First-principles data

PBE run on β-silicon nitride, aluminum-on-silicon substitution (Al_Si), on 1 of 12 sublattice sites (remark: doubtful: the moment doesn't fit the electron count, so bands are partly filled on this k-mesh) finished: theoretical largest Eg near the Fermi energy = 4.170 eV, theoretical E_LUMO − E_HOMO = 0.000 eV; vs observed: undoped Si3N4 (amorphous): band gap = 5.0 eV (stoichiometric)
r2SCAN+D3(BJ) run on ordered In0.5Al0.5P (P-4m2), germanium-on-phosphorus substitution (Ge_P), doped with 25% germanium finished: theoretical largest Eg near the Fermi energy = 0.570 eV, theoretical E_LUMO − E_HOMO = 0.000 eV; vs observed: In0.5Al0.5P (alloy, F-43m): smallest direct gap = 2.61 eV (film, 6e+17 carriers per cm³, p-type cladding layer in laser structure, photoreflectance)
LDA run on MoS2 (molybdenum disulfide), neutral sulfur vacancy (V_S) in a sheet, supercell of 36 atoms at an in-plane biaxial strain of +1.2% finished: theoretical largest Eg near the Fermi energy = 1.040 eV, theoretical E_LUMO − E_HOMO = 1.040 eV
PBE run on Sn2ZnO3, neutral Sn-on-Zn antisite in a sheet, 36-atom cell finished: theoretical largest Eg near the Fermi energy = 2.443 eV, theoretical E_LUMO − E_HOMO = 2.443 eV
PBEsol run on Pb2ZrTiO6 (PZT 50/50) (Cm), neutral lead vacancy (V_Pb) (site 1 of 2), 30-atom host supercell finished: theoretical largest Eg near the Fermi energy = 2.795 eV, theoretical E_LUMO − E_HOMO = 0.000 eV
HSE06@PBE run on InGaN2 (P-4m2) finished: theoretical largest Eg near the Fermi energy = 1.371 eV, theoretical E_LUMO − E_HOMO = 1.371 eV; vs observed: In0.5Ga0.5N (alloy, wurtzite, P63mc): band gap = 1.75 eV (film, 295 K, optical absorption)
r2SCAN run on B2AsSb (P-4m2), neutral O interstitial, 32-atom cell finished: theoretical largest Eg near the Fermi energy = 0.832 eV, theoretical E_LUMO − E_HOMO = 0.832 eV
HSE06 run on CuPt-ordered InGaAs2 (R3m) finished: theoretical largest Eg near the Fermi energy = 0.614 eV, theoretical E_LUMO − E_HOMO = 0.614 eV; vs observed: Ga0.5In0.5As (alloy): band gap = 0.8 eV (polycrystal, 100 K, direct, n = 5e16 to 2.5e18 cm-3, photoconductivity)
HSE06 run on Cd2HgS2Se (P3m1), neutral selenium on the mercury site (Se_Hg), (0001) biaxial strain ε = +1.6% (indexed on the ordered crystal's axes), 24 atoms per cell finished: theoretical largest Eg near the Fermi energy = 1.261 eV, theoretical E_LUMO − E_HOMO = 1.261 eV
PBEsol run on GeSb2SeTe3, neutral tellurium vacancy (V_Te) (next to 3 Ge) in a sheet, 28-atom host supercell finished: theoretical largest Eg near the Fermi energy = 0.413 eV, theoretical E_LUMO − E_HOMO = 0.000 eV
PBE run on ordered Sn0.5Ge0.5O2 (Pmn2_1) finished: theoretical largest Eg near the Fermi energy = 0.749 eV, theoretical E_LUMO − E_HOMO = 0.749 eV
BLYP run on BaPbZr2O6 (Pmm2), fluorine-on-oxygen substitution (F_O) (4-fold site), doped with 8.33% fluorine finished: theoretical largest Eg near the Fermi energy = 3.319 eV, theoretical E_LUMO − E_HOMO = 0.000 eV
HSE06 run on TiO2 (titanium dioxide) (P6_422) finished: theoretical largest Eg near the Fermi energy = 5.004 eV, theoretical E_LUMO − E_HOMO = 5.004 eV; vs observed: TiO2 (phase not stated): band gap = 3.0 eV (bulk)
PBEsol run on Ga5AlAs4Sb2 (P1), neutral gallium vacancy (V_Ga) (site 4 of 5), 24-atom host supercell finished: theoretical largest Eg near the Fermi energy = 0.275 eV, theoretical E_LUMO − E_HOMO = 0.000 eV
PBEsol run on HfSiO4 (hafnium silicate) (F-43m) finished: theoretical largest Eg near the Fermi energy = 4.903 eV, theoretical E_LUMO − E_HOMO = 4.903 eV; vs observed: HfSiO4 (amorphous): band gap = 6.0 eV
vdW-DF-C09 run on zinc-blende silicon carbide, neutral silicon vacancy (V_Si), 54-atom host supercell finished: theoretical largest Eg near the Fermi energy = 0.476 eV, theoretical E_LUMO − E_HOMO = 0.000 eV; vs observed: undoped SiC (cubic, F-43m): band gap = 2.39 eV (300 K)
PBEsol run on TaRuSb (F-43m), neutral Ta-on-Sb antisite, 24-atom cell finished: theoretical largest Eg near the Fermi energy = 0.276 eV, theoretical E_LUMO − E_HOMO = 0.276 eV
PBEsol run on Mg2GaAl3O8 (Cm), neutral O vacancy (site 1 of 8), 28-atom cell finished: theoretical largest Eg near the Fermi energy = 1.628 eV, theoretical E_LUMO − E_HOMO = 1.278 eV
GFN1-xTB (tight binding) run on B3P2N (Cmc21), S substituting for N, 1 in 8 finished: theoretical largest Eg near the Fermi energy = 1.455 eV, theoretical E_LUMO − E_HOMO = 0.000 eV
r2SCAN run on Ba2HfZrO6 (P4/mmm), strontium-on-barium substitution (Sr_Ba), on 1 of 6 sublattice sites finished: theoretical largest Eg near the Fermi energy = 3.861 eV, theoretical E_LUMO − E_HOMO = 3.861 eV
HSEsol run on In5GaAlN7 (Cm) finished: theoretical largest Eg near the Fermi energy = 0.838 eV, theoretical E_LUMO − E_HOMO = 0.838 eV
HSE06@PBE run on Ga2S2Te (I4_1md), neutral tellurium vacancy (V_Te), 30-atom host supercell finished: theoretical largest Eg near the Fermi energy = 2.648 eV, theoretical E_LUMO − E_HOMO = 2.648 eV
PBE0 run on GeSi2N4 (Pm), Ce substituting for Si (site 1 of 4), 1 in 12 finished: theoretical largest Eg near the Fermi energy = 3.963 eV, theoretical E_LUMO − E_HOMO = 3.963 eV
r2SCAN run on ScAl7N8 (Pm) finished: theoretical largest Eg near the Fermi energy = 4.396 eV, theoretical E_LUMO − E_HOMO = 4.396 eV
LDA run on MgCdSSe (P3m1) finished: theoretical largest Eg near the Fermi energy = 1.334 eV, theoretical E_LUMO − E_HOMO = 1.334 eV
PBEsol run on K2MoO4 (potassium molybdate) (Fd-3m), vanadium-on-molybdenum substitution, doped with 12.5% vanadium finished: theoretical largest Eg near the Fermi energy = 4.083 eV, theoretical E_LUMO − E_HOMO = 0.000 eV
HSE06@PBE run on GeO2 (germanium dioxide) (P4_32_12), neutral germanium vacancy (V_Ge), 24-atom host supercell (remark: doubtful) finished: theoretical largest Eg near the Fermi energy = 2.352 eV; vs observed: undoped GeO2 (rutile, P42/mnm): band gap = 4.68 eV (10 K, optical absorption)
PBEsol run on cubic cesium silver bismuth bromide, cadmium-on-silver substitution (Cd_Ag), on 1 of 4 sublattice sites (remark: doubtful: the moment doesn't fit the electron count, so bands are partly filled on this k-mesh) finished: theoretical largest Eg near the Fermi energy = 0.330 eV, theoretical E_LUMO − E_HOMO = 0.000 eV; vs observed: undoped Cs2AgBiBr6 (double perovskite, Fm-3m): band gap = 2.1 eV (single crystal, indirect)
B3LYP+D4 run on Sr2Ca2Sb2O (Imm2), neutral strontium on the calcium site (Sr_Ca) (14-fold site), 35-atom host supercell finished: theoretical largest Eg near the Fermi energy = 2.043 eV, theoretical E_LUMO − E_HOMO = 2.043 eV
r2SCANh run on CdBe3SSe3 (R3m), antimony-on-sulfur substitution (Sb_S), on 1 of 4 sublattice sites finished: theoretical largest Eg near the Fermi energy = 1.732 eV, theoretical E_LUMO − E_HOMO = 0.943 eV, largest on-site spin moment = 0.271 μB
HSE06 run on InGa3Se3S (P3m1), phosphorus-on-selenium substitution (P_Se) (site 1 of 3), on 1 of 12 sublattice sites finished: theoretical largest Eg near the Fermi energy = 1.032 eV, theoretical E_LUMO − E_HOMO = 0.000 eV
revPBE run on Hf2GeSiO8 (I-4), niobium-on-hafnium substitution (Nb_Hf) (site 2 of 2), on 1 of 4 sublattice sites finished: theoretical largest Eg near the Fermi energy = 2.442 eV, theoretical E_LUMO − E_HOMO = 1.009 eV